crystal; symmetry; method; remark; result; measured
TlBi2O4Br; P4/mmm; HSE06; -; computed minimum direct band gap 3.04 eV; -
MgIn2Se4; I-4; HSE06; -; computed minimum direct band gap 2.30 eV; -
Sr2NiPoO6; Fm-3m; HSE06; -; "computed minimum direct band gap 1.14 eV; density 6.78 g/cc"; -
CsAg2FeF6; F-43m; r²SCAN+U; -; computed minimum direct band gap 1.01 eV; -
K2AgTaS4; Fddd; HSE06; -; computed minimum direct band gap 3.41 eV; -
BaCO3·H2O; P21/m; HSE06; -; computed minimum direct band gap 6.43 eV; -
DyBO3; C2/c; HSE06; 4f levels left out; computed minimum direct band gap 7.32 eV; -
LaAuO3; Pbcm; HSE06; -; computed minimum direct band gap 3.51 eV; -
Ca2Y2S5; Cmcm; HSE06; -; computed minimum direct band gap 2.83 eV; -
Mn2PN3; Cmc21; r2SCAN; -; computed minimum direct band gap 2.29 eV; -
TlSiTe2; Pbam; HSE06; -; computed minimum direct band gap 0.96 eV; -
ordered Se4I0.5Br0.5; P1; HSE06; -; computed minimum direct band gap 1.63 eV; -
Li2MgSnS4; Pmn21; HSE06; -; computed minimum direct band gap 3.49 eV; -
RbNbCl3; P63/mmc; r²SCAN+rVV10; -; computed minimum direct band gap 1.44 eV; -
BaBiO2Cl; Cmcm; HSE06+D3; -; "computed minimum direct band gap 4.45 eV; density 6.57 g/cc; formation energy ΔE_cp relative to the most competing phases -62 meV/atom"; band gap 3.71 eV (powder, UV-vis diffuse reflectance)
CsTlCl3; R-3; r²SCAN+rVV10; -; computed minimum direct band gap 1.86 eV; -
K2H4Si3B2O12; Fdd2; HSE06; -; computed minimum direct band gap 7.49 eV; -
Rb2Pt3Se4; R-3m; HSE06; -; computed minimum direct band gap 2.34 eV; -
CsSrCl3; P4/mbm; HSE06; -; computed minimum direct band gap 6.67 eV; -
HgHfCl6; R-3; HSE06; -; computed minimum direct band gap 3.42 eV; -
Cs2MgBr4; I4/mmm; HSE06; -; computed minimum direct band gap 5.23 eV; -
SnF2; Fdd2; HSE06+D3; -; "computed minimum direct band gap 5.14 eV; density 4.73 g/cc"; SnF2 (monoclinic, C2/c): density 4.87 g/cm³ (single crystal)
Ba3SnSiS7; P63; r2SCAN; -; "computed minimum direct band gap 2.23 eV; computed SOC-corrected band gap 2.22 eV"; -
Na2CuAlP2; P-4m2; HSE06; -; computed minimum direct band gap 1.50 eV; -
cubic CsPbF3; -; HSE06; -; "computed minimum direct band gap 3.92 eV; density 5.71 g/cc; formation energy ΔE_cp relative to the most competing phases 8 meV/atom"; density 6 g/cm³
SI2O6; C2/c; HSE06; -; computed minimum direct band gap 3.23 eV; -
KNaO; P4/nmm; HSE06; -; computed minimum direct band gap 4.06 eV; -
Ba4NBr4F; I222; HSE06; -; computed minimum direct band gap 2.71 eV; -
SbSeI; R-3m; HSE06; -; computed minimum direct band gap 1.07 eV; -
NO2Br; Pmmn; HSE06; -; computed minimum direct band gap 3.73 eV; -
La2YbO4I; P4/mmm; r2SCAN; -; computed minimum direct band gap 1.03 eV; -
K2Be2O3; I213; HSE06; -; computed minimum direct band gap 4.29 eV; -